{"formula": "tetragonal La2Sc2Si2N", "sg": "#139", "xc": "HSE06", "volume [Å³ per atom]": 21.8}
{"formula": "rhombohedral copper tantalum oxide (CuTaO3)", "sg": "#148", "xc": "MACE-MPA-0 (machine-learned potential)", "volume [Å³ per atom]": 12.1}
{"formula": "orthorhombic La2O2S", "sg": "#58", "measured": "La2O2S (P-3m1): volume = 19.70 Å³/atom (diffraction)", "xc": "r2SCAN", "volume [Å³ per atom]": 19.9}
{"formula": "body-centered tetragonal In", "measured": "volume = 25.49 Å³/atom (diffraction)", "xc": "r2SCAN", "volume [Å³ per atom]": 26.3}
{"formula": "monoclinic bismuth oxide (BiO2)", "sg": "#15", "case": "-1.6% strain applied along the [100] axis", "measured": "unstrained BiO2 (C2/c): volume = 13.98 Å³/atom (diffraction)", "xc": "PBEsol", "volume [Å³ per atom]": 14.0}
{"formula": "tetragonal intermetallic Y3Au2In", "sg": "#123", "xc": "vdW-DF-cx", "volume [Å³ per atom]": 23.5}
{"formula": "tetragonal Ag4IClBr2", "sg": "#82", "xc": "HISS", "volume [Å³ per atom]": 31.3}
{"formula": "tetragonal intermetallic WPd4", "sg": "#87", "xc": "LDA", "volume [Å³ per atom]": 14.2}
{"formula": "Sn5Si3", "sg": "Cm", "xc": "PET-OMat-S (machine-learned potential)", "volume [Å³ per atom]": 30.0}
{"formula": "cubic IrPS", "sg": "#198", "case": "+3.6% strain applied along the [001] axis", "xc": "SevenNet-0 (machine-learned potential)", "volume [Å³ per atom]": 15.5}
{"formula": "SnGe5Si2", "sg": "Cmm2", "case": "+3% biaxial strain in the (001) plane", "xc": "vdW-DF2", "volume [Å³ per atom]": 27.6}
{"formula": "orthorhombic cadmium platinum tin oxide (CdPtSn2O6)", "sg": "#65", "xc": "BLYP", "volume [Å³ per atom]": 13.9}